Calculations on the Gd-In-Al compound GdInAl₂ (P4/mmm) with PET-OMat-S (machine-learned potential) yield an elastic stiffness c44 of 51.01 GPa, a maximum zone-centre vibrational frequency of the computational cell of 240.9 cm^-1, a Poisson's ratio (Voigt–Reuss–Hill average) of 0.214, a longitudinal sound velocity vl (polycrystalline) of 4.594 km/s, a vt (polycrystal) of 2.769 km/s and a θD from the mean sound velocity of 327.1 K.
Calculations on the titanium tungsten nitride TiW₂N (P4/nmm) with TPSS (remark: doubtful: it includes the strain energy of another functional's geometry) yield a formation energy per atom of -0.75 eV atom⁻¹.
With PET-OMat-S (machine-learned potential), we obtain for TiSnS4 (I-4) (1 + 1 superlattice) a modulus of rigidity (Hill average) of 6.77 GPa, a VRH-averaged elastic modulus E of 16.79 GPa, a maximum zone-centre vibrational frequency of the computational cell of 401.1 cm^-1, a Poisson's ratio (Voigt–Reuss–Hill average) of 0.240, a longitudinal sound velocity vl (polycrystalline) of 2.644 km/s and a vt (polycrystal) of 1.546 km/s.
Calculations on SrCaGe₂O₆ (Pmma) (2/2 superlattice) with HISS yield a θD from the mean sound velocity of 747.2 K.
Calculations on the Ir-Co-Ni compound Ir₄Co₃Ni₃ (P4/mmm) (1/1 superlattice) with MGGAC yield an average DOS within approximately ±0.4 eV of the Fermi level of 1.010 states/eV per atom, a spin polarisation of the electronic states near the Fermi level of -29.25 % and a largest on-site spin moment of 2.123 Bohr magnetons.
Calculations on chalcopyrite ZnSnAs₂ (I4̄2d) with HSE yield a volume of 25.5 Å³ per atom. In the lab, ZnSnAs2 (I-42d) shows a volume of 25.04 Å³/atom (diffraction).
Calculations on Cd2HfAlPd4 (P4/mmm) (1 + 1 superlattice) with MS-B86bl (remark: doubtful: it includes the strain energy of another functional's geometry) yield a formation energy per atom of -0.61 eV atom⁻¹.
Calculations on rock-salt InSe (Fm-3m) with HSE12s yield an average DOS within approximately ±0.4 eV of the Fermi level of 0.406 states/eV per atom.
With HSE, we obtain for rutile-type ZrO₂ a reciprocal of the direction-averaged inverse hole effective mass of 1.842 m0.
With GGA-PBEsol, we obtain for K2BiSbS2Te2 (Pm) (1 + 1 superlattice) a volume of 30.4 Å³ per atom.
With HSE, we obtain for the Nb-Pd compound NbPd₄ (I4/m) an average DOS within approximately ±0.4 eV of the Fermi level of 0.524 states/eV per atom.
With LDA, we obtain for Rb₂Zn₂AsP (P6̄m2) (1/1 superlattice) a formation energy per atom of -0.44 eV atom⁻¹.
Calculations on the zirconium niobium molybdenum germanide ZrNbMo₂Ge₂ (Pmn2₁) with PET-MAD-S 1.6 (machine-learned potential) yield a θD from the mean sound velocity of 418.0 K.
Calculations on an atomically thin sheet of Ni₂AsSe₂ (two monolayers stacked with a 180° twist, selenium above arsenic) with r²SCAN yield a work function φ of 5.36 eV.
Calculations on the aluminum boride AlB₂ (P6/mmm) with r2SCAN+rVV10 (remark: doubtful: it includes the strain energy of another functional's geometry) yield a formation energy per atom of -0.06 eV atom⁻¹. When AlB2 (P6/mmm) is measured, the formation enthalpy is -67 kJ/mol (hexagonal).
With HSE, we obtain for Cs2PdBiSb (Amm2) (1 + 1 superlattice) a computed band-gap energy of 1.18 eV.